First-principles data

1. B20 NiSi (P213): GGA-PBE (remark: without LO-TO splitting) top optical phonon 367 cm⁻¹ [experiment: NiSi (Pnma): highest zone-centre phonon = 398 cm⁻¹ (film, Raman scattering at room temperature)]
2. ordered Sn0.5Ge0.5Te (R-3m): r²SCAN (remark: doubtful: the gap is so narrow that the bands may be crossed or inverted) calculated band gap 0.1 eV
3. Sc2GaAlN4 (Imm2): PBE0 calculated smallest direct gap 2.588 eV
4. O3-NaCoO2 (R-3m): GGA-PBEsol shear modulus (Hill average) 93.21 GPa, Young's modulus (Hill average) 232.3 GPa, elastic constant C11 334.7 GPa, elastic constant C12 94.42 GPa, elastic constant C13 78.16 GPa
5. LiAlBr4 (P-4m2): PBE+D3 (remark: without LO-TO splitting) top optical phonon 335 cm⁻¹
6. Ca5ZnO6 (P-3m1): GW (G₀W₀@PBE) calculated band gap 5.3 eV
7. TiWSn4 (Fdd2): GGA-PBEsol longest distance from W to its first shell of neighbours 2.903 Å
8. GaAlNSb (P3m1): GGA-PBE (remark: doubtful) mean Fermi velocity 4.481 10⁵ m/s
9. Ca2MnMoO6 (R-3m): r²SCAN net moment 0.0 μB per atom
10. AlBNP (R3m): GGA-PBEsol density of states within about 0.2 eV of the Fermi level 0.273 states/eV per atom
11. GaAl2As2P (Cm), +3.6% [100] uniaxial strain, lateral dimensions fixed: GGA-PBE hole mass (harmonic mean over directions) 0.198 m_e, energy relative to the unstrained cell 12.25 meV/atom, uniaxial stress, positive in tension 4.686 GPa
12. L12 NbRu3, under 7.5 GPa: optB88-vdW elastic constant C44 185.8 GPa, Poisson's ratio (Hill average) 0.301, longitudinal speed of sound in a polycrystal 6.549 km/s, transverse speed of sound in a polycrystal 3.496 km/s, elastic Debye temperature 477.3 K
13. Mo3Ru3Co (R3m), (0001) in-plane biaxial strain of +1.5%: GGA-PBEsol density of states within about 0.2 eV of the Fermi level 1.175 states/eV per atom, spin polarisation near the Fermi level -13.06 %, largest spin moment on one atom 0.876 μB, energy relative to the unstrained cell 10.56 meV/atom, mean in-plane stress, positive in tension 7.691 GPa
14. InGa2Al2N5 (R3m), ε_biax = -2.4% in the (11-20) plane, all other strains zero: GGA-PBEsol hole mass (harmonic mean over directions) 0.677 m_e, energy relative to the unstrained cell 20.10 meV/atom, mean in-plane stress, positive in tension -11.71 GPa
15. Pb2ZrTiO6 (I4/m): SevenNet-0+D3(BJ) (machine-learned potential) volume 13 Å³ per atom
16. SnTiN2 (R-3m): PET-OMAD-S (machine-learned potential) volume 12 Å³ per atom
17. GaN (P6_3/mmc), under 10 GPa: GGA-PBEsol lowest optical phonon at the zone centre (negative if imaginary) -333.9 cm⁻¹
18. MgZnTe2 (P3m1): r²SCAN volume 31 Å³ per atom
19. Fe3Co3Mg2C2 (P4mm), on the lattice of Fe3Co3Zn2C2: r²SCAN density of states within about 0.2 eV of the Fermi level 0.724 states/eV per atom, spin polarisation near the Fermi level 16.55 %, largest spin moment on one atom 1.904 μB
20. VSSe, 2D form, ε_biax = -1% in plane: r²SCAN net moment 0.3 μB per atom
21. SbNbC2, 2D form, +2.4% in-plane uniaxial strain perpendicular to the shortest lattice vector, other dimensions fixed: GGA-PBEsol mean electron mass 0.30 electron masses
22. Pb2Sn4Se3Te3 (P2/m), (001) in-plane biaxial strain of -2.4%: DFT-LDA volume 28 Å³ per atom
23. ordered AlAs0.5Sb0.5 (Cm), Cm site ordering, fraction of unlike pairs = 44%: GGA-PBE volume 27 Å³ per atom
24. SeF4 (P2_12_12_1): PBE+D3(BJ) lattice constant a 5.274 Å, lattice constant b 5.713 Å, lattice constant c 10.65 Å, density 3.208 g/cm³, mean distance to the nearest neighbour 1.795 Å